orthorhombic Zn2MgTe3 (Imm2); r²SCAN+D3(BJ); formation energy from the elements -0.69 eV per atom
trigonal AlGa5N6 (P3m1), neutral aluminum vacancy defect (VAl), cell size N_atoms = 48; DFT-PBEsol (remark: doubtful: the moment doesn't fit the electron count, so bands are partly filled on this k-mesh); calculated largest spacing between adjacent energy levels near the Fermi level 0.919 eV; calculated gap between the highest occupied and lowest unoccupied levels 0.000 eV
orthorhombic Mo2STe3 (Pmc21), freestanding sheet, thickness of 2 layers; optB88-vdW (remark: doubtful); valence band maximum below the vacuum level 4.38 eV
Ba2ZrTiO6 (Fm-3m), F substituting for O, 1 in 24; SevenNet-0 (machine-learned potential); energy of substitution -0.64 eV
VNb2N3 (P-62m); DFT-r2SCAN; average DOS within approximately ±0.4 eV of the Fermi level 0.129 states/eV per atom
rhombohedral TiZr2Sc4O12 (R-3); DFT-PBE; volume per atom 11.7 A^3/atom
pyrite CoS2; DFT-r2SCAN; magnetic moment per atom 0.33 Bohr magnetons per atom; vs lab value: saturation moment per atom = 0.293 μB (pyrite)
monoclinic Ga2ScPO7 (Cm); DFT (LDA); average distance between Ga and its 5 nearest neighbours 1.938 Å; average distance between Sc and its 5 nearest neighbours 2.032 Å
B1 KH(110) surface, 15.9 Å thin film; LDA (VWN) (remark: doubtful: it includes the strain energy of another functional's geometry); surface energy per unit area 0.39 J/m2
tetragonal GaZr2(100) surface (I4/mcm), 13.2 Å thin film; DFT-PBEsol; vacuum work function 3.23 eV
hexagonal Sn2Mo(0001) surface (P6222), 9.8 Å thin film; HSEsol; calculated electronic band gap 0.00 eV
monoclinic NiPt3Si4 (Pm), neutral nickel interstitial (Ni_{i}), cell size N_atoms = 32; DFT-PBEsol; maximum displacement of a host atom from its unrelaxed position 0.306 Å
orthorhombic perovskite TiBaO3, sodium at the barium position (NaBa), +1% biaxial strain in the (001) plane, 1/6 doping; DFT-PBE (remark: doubtful: it includes the strain energy of another functional's geometry); energy of substitution 4.20 eV
InTe (Fm-3m); DFT-PBEsol; cell parameter a 6.149 Å; vs lab value: a = 6.18 Å (cubic rocksalt, 300 K, powder X-ray diffraction)
orthorhombic Sn2CSi5 (Cmm2), neutral tin vacancy defect (VSn), 32 atoms per supercell, pure elements as reference; DFT-PBEsol; E_form 1.36 eV
orthorhombic Na2Ge2Se5 (Cmcm); PBE+D3(BJ) (remark: doubtful: it includes the strain energy of another functional's geometry); formation energy from the elements -0.58 eV per atom
orthorhombic CrMgO4 (Cmcm), niobium at the chromium position (NbCr), doped with 16.7% niobium; DFT-PBEsol; net magnetic moment of the simulation cell (spin only) 0.992 Bohr magnetons; maximum local spin moment 0.202 Bohr magnetons
NbWS2Se2 (Cm); PBE+D3(BJ); cell parameter a 12.27 Å; unit-cell edge length b 3.293 Å; lattice parameter c 5.714 Å; density 7.266 g/cc; ⟨d_NN⟩ 2.460 Å; β angle of the conventional unit cell 98.97 deg
trigonal ZrHf2C3 (P-3m1); MACE-MPA-0 (machine-learned potential); volume per atom 12.8 A^3/atom
trigonal Ti3CN2 (P-3m1); PET-OMat-S (machine-learned potential); volume per atom 9.8 A^3/atom
HfNCl (Pmmn), sheet, 2 layers; PBE+D3(BJ); valence band maximum below the vacuum level 6.16 eV
GeSb2Te4 (R-3m); DFT-PBEsol; volume per atom 28.8 A^3/atom
hexagonal La2O2S; DFT-PBEsol; cell parameter a 4.020 Å; lattice parameter c 6.876 Å; vs lab value: a = 4.04 Å (hexagonal)
trigonal PtSeTe (P3m1), neutral antisite selenium on the tellurium sublattice (SeTe), 27 atoms per supercell, pure elements as reference; PET-OMAD-S (machine-learned potential); E_form 0.00 eV